vacancy-ordered double perovskite K2PdCl6 (Fm-3m): theory against experiment

### Volume
| source | value | notes |
|---|---|---|
| HSE06+D3 | 24.5 Å³/atom | calculated |
| DFT-r2SCAN | 25.82 Å³/atom | calculated |
| r2SCAN+rVV10 | 24.72 Å³/atom | calculated |
| vdW-DF-cx | 25.29 Å³/atom | calculated |
| HSEsol | 25.27 Å³/atom | calculated |
| measured | 24.86 Å³/atom | diffraction |

### Formation energy
| source | value | notes |
|---|---|---|
| HSE06+D3 | -1.366 eV/atom | calculated |
| HSEsol | -1.287 eV/atom | calculated |
| r2SCAN+rVV10 | -1.465 eV/atom | calculated |
| vdW-DF-cx | -1.347 eV/atom | calculated |
| DFT-r2SCAN | -1.398 eV/atom | calculated |
| measured | -1187 kJ/mol, or -1.367 eV/atom | formation enthalpy, single crystal, 298 K |
| measured | -1188 kJ/mol, or -1.368 eV/atom | formation enthalpy, 298 K |
| measured | -277 kcal/mol, or -1.33 eV/atom | formation enthalpy |